Simulation summary

Formula	Symmetry	Case	measured	Method	Remark	Result
Ga2 In1 P1 Sb2	#156	-	-	PET-MAD-S 1.6 (machine-learned potential)	-	volume 28 Å³ per atom
L12 Fe3Pt	-	Pb(Pt) defect, 1-in-8 replacement	-	DFT-PBEsol	-	lattice constant a 3.687 Å; mean distance from the doped site to its 12 nearest neighbours 2.665 Å; change in volume per atom 1.090 %
LaYTa2O8	C2	neutral Cu interstitial, 24-atom cell	-	mBJ	-	net spin moment of the cell 1 μB; largest spin moment on one atom 0.121 μB
Sc2In2AlN5	C2/m	(100) surface, 9.1 Å film	-	DFT-r2SCAN	-	mean distance to the nearest neighbour 2.116 Å; distance between the film's outermost nuclei 8.182 Å; shortest distance between two atoms 1.875 Å
MoTe2	P21/m	-	formation enthalpy = -84 kJ/mol, or -0.2902 eV/atom (powder, 298.15 K, quoted from O'Hare and Hope)	PET-OMAD-S (machine-learned potential)	doubtful: it includes the strain energy of another functional's geometry	energy of formation -0.2 eV per atom
Co1 Fe2 Ni1	#187	-	-	DFT-PBE	-	net moment 1.8 μB per atom
D019 Fe3Ga	#194	(0001) surface plane, t_film = 4.1 Å	-	DFT-PBEsol	-	mean distance to the nearest neighbour 2.414 Å; distance between the film's outermost nuclei 2.645 Å; shortest distance between two atoms 2.359 Å
InGa4AlSb6	Pm	-	-	PBE0	doubtful: it includes the strain energy of another functional's geometry	energy of mixing from In5AlSb6 and Ga5AlSb6 in the Pm structure 8.669 meV/atom
Cu1 F4 Na2	#14	(010) surface plane, t_film = 4.6 Å	-	DFT-PBEsol	-	net moment 0.1 μB per atom
AlIn3N4	P-43m	-	-	DFT-PBEsol	-	lattice constant a 4.827 Å
Hf1 O6 Sr2 Ti1	#87	-	-	DFT-r2SCAN	doubtful	mean electron mass 0.80 electron masses
Co1 Rh1	#187	(11-20) surface plane, t_film = 3.9 Å	-	DFT-PBE	-	work function 4.1 eV
Si4GeC3	P-43m	neutral Si vacancy, 32-atom cell	-	DFT-r2SCAN	-	mean outward shift of the defect site's first shell of neighbours -0.427 Å; largest shift of a host atom 1.726 Å
Co2 Mn1 Mo1 P2	#31	-	-	DFT-PBEsol	-	net moment 0.5 μB per atom
ordered Si0.5Ge0.5	#51	neutral Ge(Si) defect, biaxial ε∥ = -1.2% in (100) ({110} in cubic indices), 32 atoms/cell	-	DFT-PBEsol	-	mean outward shift of the defect site's first shell of neighbours 0.039 Å; largest shift of a host atom 0.041 Å
S2 Se2 Sn1 Zr1	#10	-	-	PBE+D3(BJ)	-	energy of formation -0.9 eV per atom
La1 Sr1	#187	(11-20) surface plane, t_film = 15.4 Å	-	DFT-PBEsol	-	mean distance to the nearest neighbour 3.528 Å; distance between the film's outermost nuclei 14.45 Å; shortest distance between two atoms 3.167 Å
Ni1 W3	#221	(111) surface plane, t_film = 4.5 Å	-	PET-OMat-S (machine-learned potential)	-	surface energy 2.7 J/m²
Pb1 S1 Se1 Zn1	#186	(10-10) surface plane, t_film = 10.2 Å	-	DFT-r2SCAN	-	ionization potential 5.4 eV
Si4 Ti1 W1	#22	(110) surface plane, t_film = 4.0 Å	-	DFT-PBEsol	-	mean distance to the nearest neighbour 2.547 Å; distance between the film's outermost nuclei 2.338 Å; shortest distance between two atoms 2.499 Å
ordered Ge0.8Si0.2	#12	(100) surface plane, slab thickness 11.5 Å, H-passivated	Ge0.8Si0.2 (hexagonal (lonsdaleite, 2H) random alloy, P63/mmc): band gap = 0.57 eV (nanostructure, 4 K, photoluminescence)	HSE06@PBE	-	theoretical smallest direct gap 1.773 eV
As2 Ga3 P1	#156	Te(As) defect (site 1 of 4), 1-in-12 replacement	-	DFT (LDA)	-	theoretical widest gap near the Fermi level 0.705 eV; theoretical gap between filled and empty levels 0.000 eV
Co1 Ni1 Si4	#123	(101) surface plane, t_film = 12.4 Å	-	DFT (LDA)	-	work function 5.1 eV
wurtzite HgTe	-	(10-10) surface plane, t_film = 4.0 Å	HgTe (F-43m): ionisation energy = 5.5 eV (photoelectric threshold)	revPBE	-	ionization potential 4.9 eV
CdCl2-type CdBr2	#166	atomically thin sheet, layer number N = 1	-	PBE+D3(BJ)	-	ionization potential 7.2 eV
Al2 N1 P1	#160	(11-20) surface plane, t_film = 5.2 Å	-	PBE+D3	doubtful: it includes the strain energy of another functional's geometry	surface energy 1.0 J/m²
Mo1 Nb1	#10	(100) surface plane, t_film = 6.5 Å	-	DFT-PBEsol	-	surface energy 3.2 J/m²
C2 Si1 Ta1	#115	N(C) defect, 1-in-16 replacement	-	DFT-PBEsol	-	density of states within about 0.4 eV of the Fermi level 0.471 states/eV per atom
O3 Sn1 Zn1	#155	-	-	DFT-PBE	-	energy of formation -1.5 eV per atom
N2 O1 Ti2	#9	(010) surface plane, t_film = 10.2 Å	-	DFT-PBEsol	-	surface energy 1.4 J/m²
hexagonal CdTe	-	neutral Te(Cd) defect, supercell of 36 atoms, under tellurium-rich conditions	-	DFT-PBEsol	doubtful: it includes the strain energy of another functional's geometry	defect formation energy 1.5 eV
InGaSTe	Pmn21	-	-	PET-OMAD-S (machine-learned potential)	-	energy of formation -0.4 eV per atom